We ran DFT-LDA on the (110) surface of Mo [Im-3m] (20.1 Å film) and found that its vacuum work function is 4.5 eV. Experimentally, it has a work function of 4.95 eV ((110) face).
When the (11-20) surface of melonite (nickel ditelluride) (5.8 Å thick) is calculated with DFT (PBE), the vacuum work function is 4.7 eV. As measured, NiTe2 (P-3m1) has a work function of 4.5 eV (single crystal, (0001) face, 300 K, low-energy cutoff in two-photon photoemission).
When the (11-20) surface of SnSeTe [P3m1] (6.2 Å thick) is calculated with DFT (PBE), the vacuum work function is 4.7 eV.
When the (100) surface of silver silicide (AgSi<sub>4</sub>) [Fmmm] (4.9 Å thick) is calculated with vdW-DF-cx, the vacuum work function is 4.6 eV.
When the (010) surface of FeNiB2 [Pmn21] (10.2 Å film) is calculated with DFT-LDA, the vacuum work function is 4.8 eV.
When a sheet of GeBi2Te4 [R3m] (1 layer) is calculated with LDA+SOC (remark: doubtful), the vacuum work function is 5.4 eV.
When a freestanding sheet of Ta<sub>2</sub>Te<sub>3</sub>S is calculated with HSE06 hybrid DFT (remark: doubtful: this k-mesh is coarse for a metal), the vacuum work function is 5.2 eV.
We ran r2SCAN+D3(BJ) on the (11-20) surface of strontium disilicide [R-3m] (7.8 Å thick) and found that its vacuum work function is 2.9 eV.
When the (101) surface of CuAl2-type AgIn<sub>2</sub> (8.9 Å thick) is calculated with PW91, the vacuum work function is 3.8 eV.
We ran WC on the (001) surface of C54 titanium disilicide [Fddd] (6.4 Å thick) and found that its vacuum work function is 3.8 eV. In the lab, TiSi2 (Fddd) shows a work function of 3.95 eV.
When the (11-20) surface of CSi<sub>3</sub> [R3m] (4.9 Å thick) is calculated with DFT (PBE), the vacuum work function is 5.0 eV.
We ran DFT (PBE) on the (110) surface of intermetallic IrCuAl<sub>2</sub> [Cmme] (4.3 Å thick) and found that its vacuum work function is 4.7 eV.
We ran PBE+D3+SOC on Sb substituting for Sn in a sheet of SnO (25% Sb) and found that its vacuum work function is 2.8 eV.
When the (10-10) surface of TaN [P-62m] (16.5 Å film) is calculated with DFT (PBEsol), the vacuum work function is 4.4 eV. Experiment gives TaN (phase not stated) a work function of 4.3 eV (film, approximate, gate metal).
When a (001)-oriented film of intermetallic Ru<sub>2</sub>Al<sub>3</sub> (thickness ≈ 7 Å) is calculated with PW91, the vacuum work function is 3.3 eV.
When the (110) surface of intermetallic ZnPb [Pm-3m] (7.8 Å thick) is calculated with DFT (PBE), the vacuum work function is 4.0 eV.
We ran DFT (PBE) on Al substituting for Ge in a sheet of GeGaSbTe4 (1 in 4) (remark: doubtful) and found that its vacuum work function is 4.8 eV.
When a (110)-oriented film of hafnium cobalt silicide (HfCoSi) (thickness t ≈ 8 Å (ordered-cell indices), Pt substitution at the outermost Co sites) is calculated with DFT (PBE), the vacuum work function is 4.3 eV.
When the (010) surface of WGeSi [Cm] (9.2 Å thick) is calculated with DFT (PBEsol), the vacuum work function is 4.5 eV.
When a 2D form of NbWTe₄ [Cm] (2 layers) is calculated with r2SCAN meta-GGA, the vacuum work function is 5.1 eV.
When a (010) film of Pd3P (about 7 Å thick, with Pt for the outermost Pd) is calculated with DFT (PBEsol), the vacuum work function is 5.3 eV.
We ran PBEsol+SOC on the (11-20) surface of intermetallic ScNb [P-6m2] (7.7 Å thick) and found that its vacuum work function is 3.2 eV.
When the (101) surface of ditantalum silicide [I4/mcm] (9.7 Å thick) is calculated with revPBE, the vacuum work function is 3.9 eV.
When a (110)-oriented film of actinium (~10 Å thick, outermost Ac replaced by Pb) is calculated with DFT (PBEsol), the vacuum work function is 4.2 eV.
We ran r2SCAN meta-GGA on the (11-20) surface of intermetallic Ag<sub>2</sub>Al<sub>5</sub> [R-3m] (5.7 Å thick) and found that its vacuum work function is 4.2 eV.
When a (100) film of TiIrO4 (about 10 Å thick ({110} on the underlying tetragonal axes)) is calculated with DFT-LDA, the vacuum work function is 6.2 eV.
When a sheet of VSe2 [P-3m1] (4 layers) is calculated with vdW-DF-cx, the vacuum work function is 5.2 eV. Experimentally, VSe2 (P-3m1) has a work function of 5 eV (film, 1 layer, 300 K, synchrotron photoemission).
We ran DFT (PBE) on the (010) surface of titanium aluminide [C2/m] (13.2 Å thick) and found that its vacuum work function is 3.5 eV.
We ran DFT (PBE) on a (010) film of LaPt2GeSi (about 11 Å thick ({100} on the underlying tetragonal axes), with Sc for the outermost La) and found that its vacuum work function is 4.5 eV.
We ran DFT (PBE) on the (11-20) surface of GeSiCSn [P3m1] (5.6 Å thick) and found that its vacuum work function is 4.9 eV.
When the (10-10) surface of Pd<sub>6</sub>GeSi<sub>2</sub> [P-62m] (17.0 Å thick) is calculated with DFT (PBEsol), the vacuum work function is 4.8 eV.
When the (100) surface of cobalt zirconium silicide (Co<sub>2</sub>ZrSi<sub>2</sub>) [I4/mmm] (5.6 Å thick) is calculated with DFT (PBEsol), the vacuum work function is 4.6 eV.